Computed values

According to PBEsol, GeSi<sub>2</sub>O<sub>6</sub> (space group C222) (+3% [001] uniaxial strain, lateral dimensions fixed) has a mean distance to the nearest neighbour of 1.641 Å, a shortest distance from O to its first shell of neighbours of 1.627 Å and a longest distance from O to its first shell of neighbours of 1.742 Å.

As measured, SiO2 (Cc) at ambient pressure has a volume of 14.74 Å³/atom (diffraction). At the Tersoff (force field) level, SiO<sub>2</sub> (space group Cc) (at 2 gigapascals) shows a volume of 15.2 Å³/atom.

At the PBE level, WMoO6 (space group Amm2) shows a calculated band gap of 1.51 eV.

At the PBEsol level, Mo3ReS4Te4 (space group Pm) (at 1 GPa) shows a density of states within about 0.4 eV of the Fermi level of 0.352 states/eV per atom.

At the r2SCAN level, ordered W<sub>0.5</sub>Mo<sub>0.5</sub>N (space group P-3m1) (under biaxial strain of +1% in the (11-20) plane) shows a density of states within about 0.4 eV of the Fermi level of 0.453 states/eV per atom, an energy relative to the unstrained cell of 4.482 meV/atom and a mean in-plane stress, positive in tension of 7.294 GPa.

According to PBE0@PBE, HfGeSi<sub>2</sub>O<sub>8</sub> (space group P3m1) has a calculated smallest direct gap of 6.683 eV.

Measurements on unstrained CaF2 (CaF2 type, Fm-3m) find a density of 3.18 g/cm³. According to PBE, CaF<sub>2</sub> (space group Fm-3m) (under biaxial strain of -1% in the (001) plane) has a density of 3.136 g/cm³, a mean distance to the nearest neighbour of 2.377 Å, a shortest distance from F to its first shell of neighbours of 2.377 Å, a longest distance from F to its first shell of neighbours of 2.377 Å and a strain normal to the (001) plane of 0.546 %.

In experiments on Ni3Fe (Pm-3m), the saturation moment per atom is 1.2 μB (Cu3Au type, 0 K, ordered state). At the rSCAN level, L12 Ni<sub>3</sub>Fe shows a net moment of 1.32 μB/atom.